Simulation summary

Crystal & Space group & System & Method & Remark & Volume per atom [Å³ per atom] & experiment \\
\hline
TiPtS4 & P2/m, #10 & - & rev-vdW-DF2 & - & 18.9 & - \\
RhCuAl4 & Cmmm, #65 & - & PET-OMat-S (machine-learned potential) & - & 16.7 & - \\
WSiC2 & Cm, #8 & biaxially strained by -1.6% in the (001) plane & r²SCAN & - & 11.4 & - \\
SnZrO3 & Pm-3m, #221 & - & LDA & - & 13.8 & - \\
GaPO4 & I-4, #82 & - & LDA & - & 13.3 & GaPO4 (P3121): volume 12.74 Å³/atom (293 K, diffraction) \\
Ga4TeSeS2 & P3m1, #156 & +2% strain applied along the [1-100] axis & optB88-vdW & - & 25.6 & - \\
GeZrO4 & P4/nbm, #125 & - & MACE-MPA-0 (machine-learned potential) & - & 10.7 & GeZrO4 (I41/a): volume 10.41 Å³/atom (diffraction) \\
Cr3Mn3Zn2C2 & P-4m2, #115 & - & GGA-PBEsol & doubtful & 11.1 & - \\
CoAl2 & P-3m1, #164 & - & MACE-MPA-0 (machine-learned potential) & - & 13.5 & - \\
zinc-blende ZnO & - & - & vdW-DF-cx & - & 12.1 & ZnO (P63mc): volume 11.90 Å³/atom (293 K, diffraction) \\
Zn2CdWO6 & Imm2 & - & r²SCAN & - & 15.0 & - \\
YAg3B & Pm-3m, #221 & - & LDA & - & 16.8 & - \\